Calculated properties

Task: estimate the DFT-PBE result for TiTaSi4 (space group Amm2).
Answer: N(E) within ~0.2 eV of E_F 0.427 states/eV per atom

Task: estimate the DFT-PBEsol result for a neutral As vacancy (site 2 of 6) in GaAlAs2 (space group P3m1) (48-atom cell).
Answer: calculated maximum gap around the Fermi energy 0.216 eV

Q: What does DFT-PBE give for monoclinic Zn6SSe5 (space group Cm, No. 8)?
A: The speed of sound (shear waves, polycrystal) is 2.389 km/s and the Debye temperature from elastic constants is 279.1 K.

Task: estimate the DFT-PBE result for tetragonal Ti2HfCN2 (space group I4/mmm, No. 139).
Answer: lowest optical-branch frequency at the BZ center (negative for an imaginary mode) 183.2 1/cm

Q: What does DFT-r2SCAN give for the orthorhombic ScCoSi (0 1 0) surface (space group Pnma, No. 62) (4.0 Å film) (remark: doubtful: it includes the strain energy of another functional's geometry)?
A: The surface formation energy is 2.1 J/m².

Q: What does vdW-DF-C09 give for monoclinic Bi4PO4Cl (space group C2/m, No. 12) (remark: doubtful: the gap is so narrow that the bands may be inverted)?
A: The electron effective mass m* is 0.14 mₑ.

Task: estimate the HSE06@PBE result for rhombohedral ZrSiC2 (space group R3m, No. 160).
Answer: calculated energy gap 1.8 eV

Task: estimate the DFT (LDA) result for Al substituting for Sn in SnSiGe2 (space group R3m) (under +3% of biaxial strain in the (0001) plane ({111} on the underlying cubic axes), 1 in 7).
Answer: N(E) within ~0.4 eV of E_F 0.152 states/eV per atom

Task: estimate the DFT-PBEsol result for a Va_N^{0} center (next to 3 Hf and 1 Zr) in a sheet of HfZrN2Cl2 (24-atom cell, from the pure elements).
Answer: defect formation energy 3.5 eV

Q: What does DFT-PBE give for a neutral Zn vacancy (site 1 of 3) in MgZn5O6 (space group R3) (24-atom cell)?
A: The mean radial shift ⟨Δr⟩ of the defect's first neighbours (negative if inward) is 0.267 angstrom and the largest atomic shift in the host crystal is 0.279 angstrom.

Task: estimate the PBE0 result for a Va_Si^{0} center in monoclinic LuScSi2O7 (space group C2, No. 5) (33-atom cell) (remark: doubtful).
Answer: calculated maximum gap around the Fermi energy 3.467 eV

Q: What does DFT-PBE give for a N_O center in scheelite-type calcium selenate (1 in 16) (remark: doubtful: it includes the strain energy of another functional's geometry)?
A: The substitution energy is 4.2 eV.

Task: estimate the DFT-r2SCAN result for the (001) surface of rock-salt RbF (space group Fm-3m) (11.5 Å film).
Answer: calculated energy gap 5.7 eV
Experimentally, bulk RbF (NaCl structure, Fm-3m) has a band gap of 10.3 eV.

Task: estimate the PBEsol+D3 result for InS (space group C2/m).
Answer: calculated minimum direct band gap 1.229 eV
When InS (orthorhombic, Pnnm) is measured, the smallest direct gap is 2.58 eV (single crystal, 10 K, optical absorption).

Q: What does optB88-vdW give for a two-dimensional crystal of monoclinic LiNH2O3 (space group P2_1/c, No. 14) (2 layers)?
A: The IP is 5.9 eV.

Task: estimate the r²SCAN+D4 result for monoclinic Na2AgIn3S6 (space group C2/m, No. 12).
Answer: speed of sound (shear waves, polycrystal) 2.644 km/s and Debye temperature from elastic constants 321.4 K